Calculated properties

According to LDA, antiperovskite Cr3GaN [Pm-3m] has a mean atomic volume of 10.5 A^3/atom.
At the PBEsol level, orthorhombic HfTaN2 [Amm2] (+2% uniaxial strain along [001]) shows a mean atomic volume of 11.0 A^3/atom.
At the EAM (force field) level, L12 AuCu3 (at 12 GPa) shows a mean atomic volume of 12.4 A^3/atom. Experimentally, AuCu3 (Pm-3m) at ambient pressure has a volume of 13.08 Å³/atom (diffraction).
At the optB88-vdW level, trigonal WSnSe4 [P3m1] shows a mean atomic volume of 24.7 A^3/atom.
According to PBE, goethite (HFeO2) [Pnma] (no spin) has a mean atomic volume of 7.6 A^3/atom. Measurements on HFeO2 (Pnma) find a volume of 8.63 Å³/atom (273 K, diffraction).
According to PBEsol, trigonal TiSiC2 [P3m1] (+0.8% biaxial strain in the (11-20) plane) has a mean atomic volume of 11.6 A^3/atom.
At the r2SCAN+D3(BJ) level, cinnabar-type mercury(II) oxide shows a mean atomic volume of 16.2 A^3/atom. In experiments on HgO (Imm2), the volume is 16.13 Å³/atom (diffraction).
At the r²SCAN level, orthorhombic W3Nb3PtAg [Pmmm] shows a mean atomic volume of 16.7 A^3/atom.
At the PBEsol level, orthorhombic NbVSi2 [Immm] shows a mean atomic volume of 14.1 A^3/atom.
At the PET-OMAD-S+D3(BJ) (machine-learned potential) level, cubic Li5BiO [F-43m] shows a mean atomic volume of 15.8 A^3/atom.
According to PBE, orthorhombic TiZrGe [Cmcm] has a mean atomic volume of 18.5 A^3/atom.
According to rSCAN, trigonal Zn3S2Se [P3m1] has a mean atomic volume of 20.5 A^3/atom.
According to PET-OMat-S (machine-learned potential), LaNi3 [R-3m] (+1% uniaxial strain along [1-100]) has a mean atomic volume of 15.3 A^3/atom. When unstrained LaNi3 (R-3m) is measured, the volume is 15.56 Å³/atom (diffraction).
According to PBEsol, tetragonal Zr2N [P42/mnm] has a mean atomic volume of 15.7 A^3/atom.
According to SevenNet-l3i5 (machine-learned potential), trigonal La2ScLuO6 [P3m1] has a mean atomic volume of 14.5 A^3/atom.
At the PET-OMat-S+D3(BJ) (machine-learned potential) level, SnBr4 [P-43m] shows a mean atomic volume of 37.0 A^3/atom. As measured, SnBr4 (P21/c) has a volume of 38.96 Å³/atom (diffraction).
At the PET-OMat-S+D3(BJ) (machine-learned potential) level, tetragonal Sc4InN5 [I4/mmm] shows a mean atomic volume of 11.5 A^3/atom.
At the BLYP level, Cu2O [Pn-3m] (+1.5% biaxial strain in the (001) plane) shows a mean atomic volume of 13.9 A^3/atom. When unstrained Cu2O (Pn-3m) is measured, the volume is 12.97 Å³/atom (diffraction).
According to MACE-MPA-0 (machine-learned potential), monoclinic lead pyrophosphate (Pb2P2O7) [P21/c] (+1.5% biaxial strain in the (001) plane) has a mean atomic volume of 17.4 A^3/atom. Experimentally, unstrained Pb2P2O7 (P-1) has a volume of 13.86 Å³/atom (diffraction).
At the PET-MAD-S 1.6 (machine-learned potential) level, monoclinic Hf2Ta3C5 [C2/m] shows a mean atomic volume of 11.6 A^3/atom.
According to PBE, orthorhombic MnFe2CoPt8 [Pmm2] has a mean atomic volume of 14.6 A^3/atom.
According to rSCAN, Ti2N2O [Cmc21] has a mean atomic volume of 16.4 A^3/atom.
According to PET-OMat-S (machine-learned potential), tetragonal Ti2Pt2SiGe [P-4m2] (+0.8% biaxial strain in the (001) plane) has a mean atomic volume of 17.6 A^3/atom.
According to RPBE, WC-type niobium nitride has a mean atomic volume of 11.1 A^3/atom. When it is measured, the volume is 10.44 Å³/atom (diffraction).
According to LDA, h-boron nitride [P63/mmc] (-1.5% uniaxial strain along [1-100]) has a mean atomic volume of 8.5 A^3/atom. Experiment gives unstrained BN (P63/mmc) a volume of 9.04 Å³/atom (diffraction).
According to PBE, Pt3PdSi4 [Pm] (-1% uniaxial strain along [100]) has a mean atomic volume of 15.2 A^3/atom.
According to PBEsol, rhombohedral Al2PSb [R3m] has a mean atomic volume of 24.5 A^3/atom.
According to rigid-ion Morse (force field), monoclinic SnGeO4 [C2/m] has a mean atomic volume of 21.8 A^3/atom.
At the PBEsol level, Pb2Hg3S5 [I-4m2] shows a mean atomic volume of 28.8 A^3/atom.
At the PET-OMAD-S+D3(BJ) (machine-learned potential) level, B6P [R-3m] (+0.5% uniaxial strain along [0001]) shows a mean atomic volume of 8.5 A^3/atom.
At the LDA level, Cs2SnBr6 [Fm-3m] shows a mean atomic volume of 31.0 A^3/atom.
At the r²SCAN level, half-Heusler MgCuSb [F-43m] shows a mean atomic volume of 19.7 A^3/atom. In experiments on MgCuSb (F-43m), the volume is 19.55 Å³/atom (diffraction).